First-principles data

Zr4CN3 (R-3m), -2.4% biaxial strain in the (0001) plane; PBEsol; volume 11.7 Å³/atom
tetragonal CeRu2Si2 (I4/mmm, no. 139), (001) plane strained biaxially by -1%; r²SCAN; volume 16.7 Å³/atom [experimental value: unstrained CeRu2Si2 (I4/mmm): volume = 17.15 Å³/atom (diffraction)]
tetragonal MnFeCo2 (P4mm, no. 99), -1% uniaxial deformation along [100]; PBEsol (remark: doubtful); volume 10.2 Å³/atom
2H-CuScO2 (P63/mmc, no. 194); r²SCAN; volume 12.7 Å³/atom [experimental value: volume = 12.74 Å³/atom (290 K, diffraction)]